First-principles data

When NaLiCu2Se2 (space group Immm, #71) is calculated with PBEsol, the largest Cu–ligand distance in the first coordination shell is 2.258 Å. We ran WC on InGaSc2N4 (space group P-42m, #111) and found that its atomic volume is 13.9 Å³ per atom. When a freestanding sheet of ReSSe is calculated with PBEsol, the vacuum work function is 4.36 eV. When Y2HfTiO7 (space group Cm, #8) (+1% equibiaxial strain in (100)) is calculated with PBEsol, the lattice parameter along the a axis is 6.690 Å, the b is 9.487 Å, the c is 5.435 Å, the mass per unit volume is 5.060 g/cm³, the average nearest-neighbor distance is 1.944 Å and the min. Hf–1NN distance is 1.954 Å. When Na2SiO3 (space group Cmc21, #36) (-1.2% equibiaxial strain in (010)) is calculated with PET-MAD-S 1.6 (machine-learned potential), the atomic volume is 12.5 Å³ per atom. In experiments on unstrained Na2SiO3 (Cmc21), the volume is 12.58 Å³/atom (diffraction). We ran r²SCAN on Lu3ZrN4 (space group Pm-3m, #221) and found that its mass per unit volume is 10.87 g/cm³, its average nearest-neighbor distance is 2.341 Å, its lattice parameter along the a axis is 4.683 Å and its mean N-site bond distance (CN = 6) is 2.341 Å. We ran PET-OMat-S+D3(BJ) (machine-learned potential) on a freestanding sheet of Mg2H2O3 (both in-plane lattice constants changed by +0.75%) and found that its min. optical phonon freq. at Γ (imag. as negative) is 137.8 1/cm. We ran PBEsol on SrSc2TiO6 (space group R32, #155) (remark: doubtful) and found that its harmonic mean of the directional hole effective masses is 1.565 m_0. We ran r2SCAN+D3(BJ) on SO2 (space group P41212) and found that its atomic volume is 19.2 Å³ per atom. When SO2 (Aea2) is measured, the volume is 18.45 Å³/atom (143 K, diffraction). We ran PET-MAD-S 1.6 (machine-learned potential) on CsGaF4 (space group I-4m2, #119) and found that its second-order elastic constant C44 is 10.99 GPa, its polycrystalline Poisson's ratio ν (Hill average) is 0.313, its longitudinal wave velocity of the polycrystalline aggregate is 2.808 km/s, its transverse sound velocity v_t of the polycrystalline aggregate is 1.466 km/s and its Debye temperature derived from elastic moduli is 180.6 K. When Mg2AsI (space group R3m, #160) (uniaxially strained by +3% along [11-20], zero transverse strain) is calculated with PBEsol (remark: without LO-TO splitting), the highest-frequency Γ mode without LO–TO splitting is 339 1/cm. When Ga2S2Se (space group P-3m1) (at 2 GPa) is calculated with r²SCAN, the density of electronic states g(E) within roughly 0.2 eV on either side of the Fermi level is 0.323 states/eV per atom.